{"formula": "ordered Hf0.5Zr0.5O2", "sg": "I-4m2, no. 119", "case": "(100) surface, slab thickness = 8.0 Å", "xc": "GGA-PBE", "ionisation energy [eV]": 6.7}
{"formula": "chalcostibite CuSbS2", "sg": "Pnma", "case": "(100) surface, 6.0 Å film", "xc": "r2SCAN meta-GGA", "ionisation energy [eV]": 5.1, "experimental value": "CuSbS2 (Pnma): ionisation energy 4.98 eV (thermally treated, after in vacuo surface cleaning, residual Na and oxide, XPS)"}
{"formula": "BN", "sg": "Fmm2", "case": "sheet, 2 layers", "xc": "GGA-PBE", "ionisation energy [eV]": 5.8}
{"formula": "Si2CN4", "sg": "Aea2, no. 41", "case": "(100) surface, slab thickness = 5.5 Å", "xc": "PBE0@PBE", "ionisation energy [eV]": 7.7}
{"formula": "InGaSeTe", "case": "sheet", "xc": "r²SCAN+D3(BJ)", "remark": "doubtful", "ionisation energy [eV]": 5.1}
{"formula": "NbCo2SbS2", "sg": "Pmn21", "case": "(100) surface, 5.4 Å film", "xc": "GGA-PBEsol", "ionisation energy [eV]": 4.5}
{"formula": "ordered Hf0.5Zr0.5Se0.5S2.5", "case": "nanosheet", "xc": "HSEsol", "ionisation energy [eV]": 6.4}
{"formula": "beta-NaFeO2-type MgSiN2", "case": "(010) surface, slab thickness = 6.5 Å", "xc": "GGA-PBEsol", "ionisation energy [eV]": 5.5}
{"formula": "Al3BN4", "case": "nanosheet", "xc": "GGA-PBEsol", "ionisation energy [eV]": 5.4}
{"formula": "InGaAlAs3", "case": "(10-10) film, about 7 Å thick (on the ordered crystal's own axes)", "xc": "PBEsol+D3(BJ)", "ionisation energy [eV]": 4.9}
{"formula": "CdGeCl6", "sg": "R3, no. 146", "case": "nanosheet, 1-layer-thick film", "xc": "PBE+D3(BJ)", "ionisation energy [eV]": 7.7}
{"formula": "VNbO5", "sg": "Cm, no. 8", "case": "(010) surface, slab thickness = 5.5 Å", "xc": "HSE03", "ionisation energy [eV]": 7.4}
{"formula": "ferroelectric orthorhombic HfO2", "case": "(100) surface, slab thickness = 5.3 Å", "xc": "PW91", "ionisation energy [eV]": 7.2}
{"formula": "periclase (MgO)", "case": "(001) surface, slab thickness = 8.3 Å", "xc": "HSE06@PBE", "ionisation energy [eV]": 6.5, "experimental value": "MgO (Fm-3m): ionisation energy 6.7 eV (MIES)"}
{"formula": "zinc blende InP", "case": "(110) surface, slab thickness = 22.9 Å", "xc": "GGA-PBE", "ionisation energy [eV]": 5.2, "experimental value": "ionisation energy 5.69 eV (zincblende, (110) face, 300 K, photoemission)"}
{"formula": "BiLiCl4", "sg": "C2/m, no. 12", "case": "nanosheet, 1-layer-thick film", "xc": "PBE0@PBE", "ionisation energy [eV]": 8.5}
{"formula": "CaH2O2", "sg": "P-3m1", "case": "sheet, 2 layers", "xc": "PBE+D3(BJ)", "ionisation energy [eV]": 4.8}
{"formula": "ZrHf2S6", "sg": "C2/m, no. 12", "case": "nanosheet, 1-layer-thick film", "xc": "DFT-LDA", "ionisation energy [eV]": 6.5}
{"formula": "Ca2NH", "sg": "P-3m1, no. 164", "case": "(11-20) surface, slab thickness = 3.5 Å", "xc": "GGA-PBE", "ionisation energy [eV]": 1.5}
{"formula": "PtPdBr4", "case": "nanosheet", "xc": "HSE06 hybrid DFT", "remark": "doubtful", "ionisation energy [eV]": 6.9}
{"formula": "ordered AgBr0.25Cl0.25I0.5", "sg": "I4mm, no. 107", "case": "nanosheet, 2-layer-thick film", "xc": "vdW-DF-C09", "remark": "doubtful", "ionisation energy [eV]": 6.4}
{"formula": "AlGa2Sb3", "sg": "P3m1, no. 156", "case": "(11-20) surface, slab thickness = 8.8 Å", "xc": "GGA-PBE", "ionisation energy [eV]": 4.6}
{"formula": "zinc blende CdS", "case": "(110) surface, slab thickness = 8.4 Å", "xc": "DFT-LDA", "ionisation energy [eV]": 6.2, "experimental value": "CdS (phase not stated): ionisation energy 6.7 eV (single crystal, (110) face, 1x1 surface)"}
{"formula": "SnZrSr2O6", "sg": "P4/mbm, no. 127", "case": "(100) surface, slab thickness = 5.8 Å", "xc": "rev-vdW-DF2", "ionisation energy [eV]": 5.7}
{"formula": "Hf3SeS5", "case": "nanosheet", "xc": "GGA-PBE", "ionisation energy [eV]": 6.1}
{"formula": "Zn3SSe2", "sg": "P63mc", "case": "(10-10) surface, 6.9 Å film", "xc": "RPBE", "ionisation energy [eV]": 5.8}
{"formula": "As", "case": "nanosheet", "xc": "DFT-LDA", "remark": "doubtful: the cell's symmetry or starting geometry may have kept it from a lower structure", "ionisation energy [eV]": 4.3}
{"formula": "CdSe", "case": "(10-10) surface slab, thickness of about 15 Å, with substitution of the outermost Se by Te", "xc": "PBE0@PBE", "ionisation energy [eV]": 5.9}
{"formula": "α-SnO", "sg": "P4/nmm, no. 129", "case": "nanosheet, 1-layer-thick film", "xc": "PBE+D3(BJ)", "ionisation energy [eV]": 5.4, "experimental value": "SnO (P4/nmm): ionisation energy 4.65 eV (film, p-type, measured in air, photoelectron spectroscopy in air)"}
{"formula": "MgGeN2", "sg": "P3m1, no. 156", "case": "(11-20) surface, slab thickness = 4.8 Å", "xc": "revPBE+D3(BJ)", "ionisation energy [eV]": 4.8}
{"formula": "GaSe", "sg": "P-6m2, no. 187", "case": "nanosheet, 2-layer-thick film", "xc": "HSE06@PBE", "ionisation energy [eV]": 5.9, "experimental value": "GaSe (P-6m2): ionisation energy 5.4 eV (ultraviolet photoemission in ultrahigh vacuum)"}
{"formula": "Ga6Te2Se3S", "case": "nanosheet", "xc": "DFT-LDA", "ionisation energy [eV]": 5.7}